ScAlN₂ [P4̄m2]
functional: DFT-PBEsol
V/N: 12 Å³/atom

B₂NP [Pmc2₁]
functional: DFT-PBEsol
remark: doubtful
total (electronic + ionic) dielectric constant: 11

famatinite-type InGa₃P₄
functional: DFT-PBEsol
V/N: 21 Å³/atom

cubic rubidium selenide, -2.25% biaxial strain in the (001) plane, other dimensions held
functional: DFT (LDA)
remark: doubtful
directionally averaged hole effective mass (harmonic mean): 2.085 mₑ

Nb [Im-3m], at 20 GPa
functional: DFT-PBEsol
remark: doubtful
λ: 1.260
electron mean free path at 300 K: 3.437 nm
expt.: Nb (Im-3m) at ambient pressure: electron–phonon coupling constant = 1.03 (tunnelling, fully oxidized Al barrier junction, conventional tunnel junction)

SrCu2Si2 [I4/mmm]
functional: DFT (r2SCAN)
remark: doubtful: it includes the strain energy of another functional's geometry
ΔEf: -0.4 eV/atom

fluorite CdF2 [Fm-3m]
functional: DFT-PBEsol
remark: doubtful
lattice thermal conductivity (κxx + κyy + κzz)/3 at 300 K: 3.728 W m⁻¹ K⁻¹
isotropic average of the lattice thermal conductivity tensor at 300 K in the absence of isotopic disorder: 3.736 W m⁻¹ K⁻¹
expt.: thermal conductivity = 4.4 W/(m K) (300 K, steady-state longitudinal heat flow)

Ga₂InP₃ [I4̄m2]
functional: HSE06@PBE
calculated band gap Eg: 2.0 eV

low cristobalite (silica), at 1.5 GPa
functional: Vashishta (force field)
V/N: 13 Å³/atom
expt.: SiO2 (P41212) at ambient pressure: volume = 14.40 Å³/atom (338 K, diffraction)

PtCu₃ [Pm3̄m], at 4.5 GPa
functional: DFT-PBEsol
bulk modulus B0: 219 GPa

wurtzite boron phosphide [P6₃mc]
functional: HSE06@PBE
calculated min. direct gap: 3.597 eV
expt.: BP (F-43m): smallest direct gap = 4.25 eV (film, photo- and electroreflectance)

ZrScN2 [Pmmn], 2 + 2 superlattice
functional: PET-OMat-S (machine-learned potential)
Hill shear modulus: 151.6 GPa
modulus of elasticity (Hill average): 368.1 GPa
Poisson's ratio (Voigt–Reuss–Hill average): 0.214
polycrystalline P-wave velocity: 8.500 km/s
polycrystalline transverse sound velocity: 5.125 km/s
Debye temperature from elastic constants: 740.8 K